DFT results

Crystal & Space group & System & Method & Calculated smallest valence-to-conduction band gap at the same k-point [eV] & observed \\
\hline
PbCaHf2O6 & P4/mmm & at 3 GPa & HSE06@PBE & 4.642 & - \\
MgZn5O6 & R3 & - & revTPSS & 1.055 & - \\
cubic TiBa$_2$SiO$_6$ & Fm-3m & - & WC & 2.275 & - \\
Ga$_2$SeS & - & two-dimensional structure & HSE06@PBE & 2.937 & - \\
tetragonal ZrHfMg$_2$O$_6$ & I4/m & - & DFT-PBE & 2.037 & - \\
orthorhombic Al$_3$As$_2$Sb & Imm2 & +2% biaxial strain in the (001) plane & HSE06@PBE & 1.756 & - \\
orthorhombic lead dihydride & Pnma & - & DFT (LDA) & 0.865 & - \\
MgLi$_6$Cl$_8$ Suzuki phase & - & - & PBE0 & 8.309 & - \\
wurtzite aluminum nitride & P6$_3$mc & +3.38% shear strain between [1-100] and [0001] & GW (G₀W₀@PBE) & 5.592 & unstrained AlN (adamantine, P63mc): band gap 6.2 eV (300 K) \\
rhombohedral Ag$_2$HCl & R-3m & - & HSE06@PBE & 1.104 & - \\
tetragonal AlInCu$_2$Te$_4$ & I-4 & - & HSE06+D3(BJ) & 1.466 & - \\
rock-salt germanium selenide & - & - & mBJ & 0.233 & GeSe (Pnma): smallest direct gap 1.15 eV (single crystal, room-temperature absorption) \\
rock-salt lithium bromide & - & at 0.5 GPa & DFT-HSE06 & 6.306 & LiBr (rock salt, Fm-3m) at ambient pressure: band gap 7.6 eV (mostly low-temperature values) \\
BaI2 & P-3m1 & - & revPBE & 3.991 & - \\
monoclinic NbScLi$_4$N$_4$ & P2/m & -3% uniaxial strain along [100] & DFT-HSE06 & 2.018 & - \\
orthorhombic SnGeO$_4$ & Cmmm & -1% biaxial strain in the (001) plane & HSE06@PBE & 2.457 & - \\
monoclinic HgCd$_2$MgTe$_4$ & Pm & -0.75% uniaxial strain along [010] & rSCAN & 1.077 & - \\
MgZnO2 & P3m1 & - & GW (G₀W₀@PBE) & 3.415 & MgZnO2 (alloy, P63mc): band gap 4.5 eV (film) \\
Sr2BN2I & R-3m & - & GW (G₀W₀@PBE) & 4.343 & - \\
alpha-cesium lead iodide & Pm-3m & - & PBE0 & 2.411 & - \\
cubic Zr$_3$HfBa$_4$O$_{12}$ & Im-3m & - & DFT-PBEsol & 3.311 & - \\
triclinic Pt$_2$ZnCdF$_{12}$ & P-1 & - & PBEsol0 & 4.886 & - \\
orthorhombic GaAlAsP & Pmm2 & +2.4% biaxial strain in the (010) plane & DFT-PBE & 1.088 & - \\
triclinic HgZnAg$_2$As$_2$S$_6$ & P1 & - & HSE06@PBE & 2.555 & - \\
orthorhombic W$_2$SSe$_3$ & Pmn2$_1$ & +1.8% shear strain between [100] and [010] & rev-vdW-DF2 & 1.136 & - \\
tetragonal Sc$_2$O$_2$Se & I4/mmm & at 9 GPa & DFT-r2SCAN & 2.591 & - \\
Sc5AlIn2N8 & P2 & -1.5% biaxial strain in the (001) plane & DFT-PBE & 1.269 & - \\
NaLiNb2O6 & R3 & +1.5% uniaxial strain along [0001] & DFT-PBE & 3.302 & - \\
rhombohedral lanthanum aluminate & - & +3% uniaxial strain along [0001] & DFT-PBEsol & 3.879 & unstrained LaAlO3 (perovskite, R-3c): band gap 5.6 eV \\
Pb2MgSSe2 & Immm & +3% biaxial strain in the (010) plane, other dimensions held & DFT-PBEsol & 0.970 & - \\
monoclinic bismuth titanate & C2/m & - & HSEsol & 3.803 & - \\
ZrPbBr$_6$ & - & two-dimensional structure & HSE06@PBE & 4.062 & - \\